orthorhombic Ta2GeTe (space group Imm2) (biaxial ε_∥ = -3%, (010) plane) was studied in PBEsol, where its average volume per atom equals 18.4 Å³ per atom.
WTiO4 (space group Cmmm) (at 8 GPa) was studied in optB88-vdW, where its average volume per atom equals 10.6 Å³ per atom.
SnSi3O8 (space group P3) (+3% biaxial strain in the (0001) plane) was studied in rigid-ion Morse (force field), where its average volume per atom equals 19.4 Å³ per atom.
monoclinic CuCo4Ru (space group C2/m) (+1.2% [100] uniaxial strain) was studied in MACE-MPA-0 (machine-learned potential), where its average volume per atom equals 11.8 Å³ per atom.
Within LDA, 2H-WSe2 (space group P63/mmc) (biaxial ε_∥ = +2.4%, (0001) plane) is found to have an average volume per atom of 20.2 Å³ per atom. As measured, unstrained WSe2 (P63/mmc) has a volume of 20.15 Å³/atom (diffraction).
Within r2SCAN, cubic SiO2 (space group Fd-3m) is found to have an average volume per atom of 16.9 Å³ per atom. In experiments on it, the volume is 15.04 Å³/atom (diffraction).
Sn3STe2 (space group P-3m1) (P-3m1 order with 17% unlike pairs) was studied in PET-OMAD-S (machine-learned potential), where its average volume per atom equals 28.3 Å³ per atom.
orthorhombic Ir5Mn3C2 (space group Amm2) was studied in PBE, where its average volume per atom equals 13.0 Å³ per atom.
tetragonal Sn2HgPb2Te5 (space group P4mm) (at 2 gigapascals) was studied in LDA, where its average volume per atom equals 28.8 Å³ per atom.
hexagonal ordered GaTe0.5Se0.5 (space group P-6m2) (-1% [11-20] uniaxial strain) was studied in PET-OMAD-S+D3(BJ) (machine-learned potential), where its average volume per atom equals 25.3 Å³ per atom.
Within AM05, WGeSi (space group Amm2) (+1% uniaxial strain along [010]) is found to have an average volume per atom of 14.1 Å³ per atom.
Within PBE, cubic ordered Zn0.25Cd0.75O (space group P-43m) (biaxial ε_∥ = -0.5%, (001) plane) is found to have an average volume per atom of 15.5 Å³ per atom.
hexagonal HfN (space group P-6m2) was studied in PBE, where its average volume per atom equals 12.1 Å³ per atom. In the lab, HfN (Fm-3m) shows a volume of 11.53 Å³/atom (diffraction).
Within MACE-MPA-0 (machine-learned potential), tetragonal Ga4Pd4ZrSr (space group P4mm) is found to have an average volume per atom of 18.8 Å³ per atom.
orthorhombic Ga6Ni6Sb (space group Immm) was studied in PBE, where its average volume per atom equals 14.0 Å³ per atom.
SnMgGe2N4 (space group Cm) was studied in LDA, where its average volume per atom equals 13.2 Å³ per atom.
rhombohedral ordered Ge0.5Si2.5N4 (space group R-3m) (at 9 gigapascals) was studied in PBEsol, where its average volume per atom equals 8.4 Å³ per atom.
Within SevenNet-0 (machine-learned potential), hexagonal VAu2CS (space group P-6m2) (remark: doubtful: it relaxed to a cell whose proportions differ from the given one's by over 8%) is found to have an average volume per atom of 16.9 Å³ per atom.
Within PET-OMat-S (machine-learned potential), monoclinic PbSn2SeTe2 (space group P21/m) is found to have an average volume per atom of 31.9 Å³ per atom.
Within r2SCAN+rVV10, w-InN is found to have an average volume per atom of 15.5 Å³ per atom. Experiment gives it a volume of 15.39 Å³/atom (diffraction).
β-Sn3N4 (space group P63/m) (biaxial ε_∥ = +1%, (0001) plane) was studied in PET-MAD-S 1.6 (machine-learned potential), where its average volume per atom equals 17.0 Å³ per atom.
orthorhombic AlCo (space group Pmm2) was studied in EAM (force field) (remark: doubtful: it relaxed to a cell whose proportions differ from the given one's by over 8%), where its average volume per atom equals 12.0 Å³ per atom.
Within RPBE, trigonal CuCoSbP (space group P3m1) (biaxial ε_∥ = -1%, (11-20) plane) is found to have an average volume per atom of 16.3 Å³ per atom.
cubic Cu (space group Fm-3m) was studied in LDA, where its average volume per atom equals 10.9 Å³ per atom. When it is measured, the volume is 11.81 Å³/atom (diffraction).